{"formula": "GaAl3Sb3As", "sg": "#6", "xc": "PET-OMAD-S (machine-learned potential)", "mean atomic volume [Å³ per atom]": 27.4}
{"formula": "In2SnTeO8", "sg": "#65", "case": "at 2 GPa", "xc": "MACE-MPA-0+D3(BJ) (machine-learned potential)", "mean atomic volume [Å³ per atom]": 12.5}
{"formula": "alpha-AlF3", "xc": "LDA", "mean atomic volume [Å³ per atom]": 10.0, "experimental value": "volume = 10.90 Å³/atom (diffraction)"}
{"formula": "KLaS2", "sg": "R-3m", "case": "+1.5% uniaxial strain along [1-100]", "xc": "revTPSS", "mean atomic volume [Å³ per atom]": 29.4, "experimental value": "unstrained KLaS2 (R-3m): volume = 28.79 Å³/atom (300 K, diffraction)"}
{"formula": "TaW3", "sg": "#123", "xc": "HISS", "mean atomic volume [Å³ per atom]": 16.2}
{"formula": "rock salt SrO", "xc": "rVV10", "mean atomic volume [Å³ per atom]": 17.5, "experimental value": "volume = 17.19 Å³/atom (298 K, diffraction)"}
{"formula": "CdCu2Zn2Se5", "sg": "#160", "xc": "PBEsol", "mean atomic volume [Å³ per atom]": 22.2}
{"formula": "KPdS6Br", "sg": "P312", "xc": "optB88-vdW", "remark": "doubtful: it relaxed to a cell whose proportions differ from the given one's by over 8%", "mean atomic volume [Å³ per atom]": 27.1}